Simulation summary

[r²SCAN] Sr2CaLaIr in P4/mmm, neutral Sr vacancy, 30-atom cell, from the pure elements: formation energy = 1.36 eV
[PBEsol] In3GaAs3Sb in R3m, Fe substituting for Ga, 1 in 4 (remark: doubtful): substitution energy = 1.80 eV
[HSE06] LiCrGe2O6 in C2/c: maximum spin magnetic moment on a single atom = 2.551 Bohr magnetons; vs experiment: LiCrGe2O6 (P21/c): ordered moment 2.33 μB (for Cr)
[rev-vdW-DF2] TiNbWAl5 in P4/mmm, W-site Re (Re_W), 1 in 4: DOS within ~0.4 eV of E_F = 0.613 states/eV per atom
[SG4] YAuO in P4/nmm, (100) slab, 3.8 Å film (remark: doubtful: it includes the strain energy of another functional's geometry): surface energy per unit area = 0.95 J m-2
[LAK] A15 Nb3Al in Pm-3n, Li substituting for Al, 25% Li: DOS within ~0.4 eV of E_F = 1.203 states/eV per atom
[PBEsol] Y3ScAl4 in P4/mmm, (110) surface, 7.4 Å film: surface energy per unit area = 1.34 J m-2
[r²SCAN] TiV2MoO10 in P4, neutral F interstitial (F_i), 28-atom cell, from the pure elements: formation energy = -0.53 eV
[r²SCAN] Pd2Au2AgCu2 in C2/m: lattice parameter a = 8.872 angstrom, unit cell dimension b = 4.001 angstrom, unit cell dimension c = 5.955 angstrom, crystal density = 13.28 g/cc, ⟨d_NN⟩ = 2.661 angstrom, lattice parameter β (conventional cell) = 95.28 degrees
[MGGAC] Zr4NbC4 in I4/m, (001) slab, 9.3 Å film: theoretical E_g = 0.00 eV
[r2SCAN+D3(BJ)] WMoSSe3 in Pmc2_1, 2D sheet, 2 layers (remark: doubtful): ionisation energy = 5.59 eV
[PBEsol] Ni2As in Fm-3m, (111) surface, 6.2 Å film: DOS within ~0.2 eV of E_F = 0.707 states/eV per atom
[r2SCAN+D3(BJ)-ATM] MgLa2MoO6 in R-3, neutral missing La atom (v_La), 30-atom cell, from the pure elements (remark: doubtful: it includes the strain energy of another functional's geometry): formation energy = 5.38 eV
[r2SCAN+SOC] YRuSi in P4/nmm, Ru-site Ti (Ti_Ru), 1 in 8: substitution energy = 1.27 eV
[PBEsol] FeCo6Ni2, (001) surface slab, about 10 Å thick (on the ordered crystal's own axes), with Pd for the outermost Co: work function Φ = 4.96 eV
[PBEsol] Na3POS3 in Cmc21, neutral H interstitial, 32-atom cell: total spin moment m_s of the cell = 1 Bohr magnetons, maximum spin magnetic moment on a single atom = 0.117 Bohr magnetons
[LDA+U] NiWO4 in P2/c, (110) surface, 10.6 Å film (remark: not the ground state): electron affinity = 6.26 eV
[HSE06] ScNbSi in P4/nmm, (100) surface, 9.6 Å film: DOS within ~0.2 eV of E_F = 0.612 states/eV per atom
[LAK] Zn2SnSe4 in P-42m, neutral Sn interstitial, 28-atom cell, from the pure elements (remark: doubtful: it includes the strain energy of another functional's geometry): formation energy = 3.39 eV
[r²SCAN] delafossite YCuO2 in R-3m, Hg substituting for Cu, 1 in 7: substitution energy = 1.71 eV
[PBEsol] Sr2Ag4GaSn3 in C222, Sr-site Na (Na_Sr), 1 in 6: substitution energy = 1.75 eV
[optB88-vdW] ScAlGeSe in I-4m2: DOS within ~0.4 eV of E_F = 0.383 states/eV per atom, mixing energy relative to Sc2GeSe and Al2GeSe in the P4/mmm structure = 84.80 meV atom⁻¹
[r2SCAN+D3(BJ)-ATM] Nb3Ru in Fm-3m, Nb-site Mo (Mo_Nb) (next to 8 Nb), 1 in 24: substitution energy = -0.21 eV
[vdW-DF2] Cd3Hg2STe4 in P1, (010) slab, 9.0 Å film: theoretical minimum direct band gap = 0.889 eV
[r²SCAN] Zr2AgSe4 in I4_1/amd: DOS within ~0.4 eV of E_F = 0.436 states/eV per atom
[HSE06] Co3AuSn2, (10-10) surface slab, about 11 Å thick (on the ordered crystal's own axes), with Bi for the outermost Sn: magnetic moment per atom = 0.83 μ_B/atom
[r²SCAN] KNaLaNbO5 in P4/nmm, Sn substituting for Nb, 1 in 4: lattice parameter a = 5.794 angstrom, unit cell dimension c = 8.369 angstrom, average distance from the dopant site to its 5 nearest neighbors = 2.019 angstrom, change in average atomic volume = 1.119 %
[PET-OMat-S (machine-learned potential)] MgTiCuIn in P4mm: single-crystal elastic constant C44 = 48.07 GPa, ν_VRH = 0.277, polycrystalline longitudinal elastic wave velocity v_l = 4.702 km s⁻¹, speed of sound (shear waves, polycrystal) = 2.613 km s⁻¹, θ_D from the mean sound velocity = 331.3 K
[r²SCAN] orthorhombic PtSi: DOS within ~0.4 eV of E_F = 0.226 states/eV per atom
[SCAN] BeAg2SnS4 in I-4 (remark: doubtful: it includes the strain energy of another functional's geometry): heat of formation = -0.54 eV atom⁻¹
[DD-r2SCANH] β-SeO2, Se-site Fe (Fe_Se) (site 1 of 2), 12.5% Fe (remark: doubtful): theoretical max. energy gap near E_F = 2.470 eV
[HSE06] Sr3IrN3 in P6_3/m, neutral missing Sr atom (v_Sr), 28-atom cell, from the pure elements (remark: doubtful: it includes the strain energy of another functional's geometry): formation energy = 2.46 eV